FeV (space group Pm-3m, No. 221) by DFT (r2SCAN) → largest site-resolved magnetic moment 2.47 Bohr magnetons, magnetisation μ0M 0.37 T, absolute value of the spin polarization at EF 28 % [experiment: ordered moment 1.14 μB (CsCl type, ordered, for Fe, approximate, derived from sublattice moments of 80% ordered sample), saturation moment per atom 0.41 μB (saturation magnetisation)]
Cs3Na2Br5 (space group Cmmm) by DFT (r2SCAN) → volume 39.1 Å^3/atom
CsTiF5 (space group Immm) by DFT (r2SCAN) → volume 17.2 Å^3/atom
InPtTiLi (space group F-43m, No. 216) by optB86b-vdW → crystal density 9.59 g/cc
CuLa2TlSe4 (space group Cmcm, No. 63) by hybrid DFT (HSE06) → calculated Eg 1.71 eV
BiLu2LaO6 (space group Pmc2_1, No. 26) by DFT (r2SCAN) → crystal density 9.06 g/cc, E_compound − E_competing phases 36 meV per atom, cohesive energy (E_coh) 6.36 eV/atom
Sn2Ir2Th (space group P4/nmm, No. 129) by DFT (r2SCAN) → volume 21.4 Å^3/atom
CuMgF4 (space group P21/c) by DFT (r2SCAN) (remark: the magnetic order is undecided) → total magnetic moment per atom 0.17 μ_B/atom
Mn2Sr2O5 (space group Pbam, No. 55), double counting: following, kelvin: 600 by PBEsol+DMFT at 600 K → relative spectral weight of the magnetic ions at the poorer edge of that gap 60 %
TmO(OH) (space group Pmn21) by hybrid DFT (HSE06) (remark: 4f levels left out) → calculated minimum direct energy gap 6.57 eV
Co2Sr2K2O7 (space group P-31m, No. 162) by r2SCAN+U → total magnetic moment per atom 0.00 μ_B/atom
Cs3HS2O8 (space group C2/m, No. 12) by DFT (r2SCAN) → calculated minimum direct energy gap 6.19 eV
PdPb2NaF11 (space group Cm, No. 8) by DFT (r2SCAN) → calculated minimum direct energy gap 1.04 eV
CoLiSeCl (space group P4/nmm, No. 129) by r2SCAN+rVV10 → formation enthalpy -1.12 eV/atom
V2MgN4 (space group P-3m1, No. 164) by r2SCAN+rVV10 → formation enthalpy -0.94 eV/atom
ReLi2O3 (space group C2/c, No. 15) by DFT (r2SCAN) → volume 8.4 Å^3/atom [experiment: ReLi2O3 (R3c): volume 8.79 Å³/atom (diffraction)]